Calculated properties

When BiNbO4 (Cmc21) (+0.75% biaxial strain in the (001) plane) is calculated with r2SCAN+rVV10, the calculated direct band gap is 3.173 eV. Experiment gives unstrained BiNbO4 (P-1) a band gap of 3.36 eV (powder, diffuse reflectance). When 2H-copper(I) aluminate (P6_3/mmc, no. 194) (+2.4% uniaxial deformation along [11-20]) is calculated with r2SCAN+D3(BJ), the calculated direct band gap is 2.843 eV. When Be1 Hg3 Se1 Te3 (Amm2, no. 38) (at 1 gigapascals) is calculated with HSE06, the calculated direct band gap is 0.569 eV and the median energy of optical transitions is 4.004 eV. When Ga1 Hf1 Mn1 (I4mm, no. 107) is calculated with r2SCAN (remark: doubtful: the gap is so narrow that the bands may be crossed or inverted), the calculated direct band gap is 0.659 eV. We ran LDA on C10H12O8 (P-1, no. 2) and found that its calculated direct band gap is 2.924 eV. When Hf3Se4Te2 (C2/m) (at 1.5 GPa) is calculated with HSE06+D3(BJ), the calculated direct band gap is 0.718 eV. We ran HSE06 on Ac2 H4 O1 (R-3m, no. 166) and found that its calculated direct band gap is 4.071 eV, its modulus of rigidity (Hill average) is 32.40 GPa, its Young's modulus (Voigt–Reuss–Hill average) is 85.84 GPa, its C11 is 154.0 GPa, its C12 is 83.44 GPa and its C13 is 34.92 GPa. We ran DD-r2SCANH on Ca2 Ga1 Se4 (P2_1/c, no. 14) and found that its calculated direct band gap is 2.345 eV.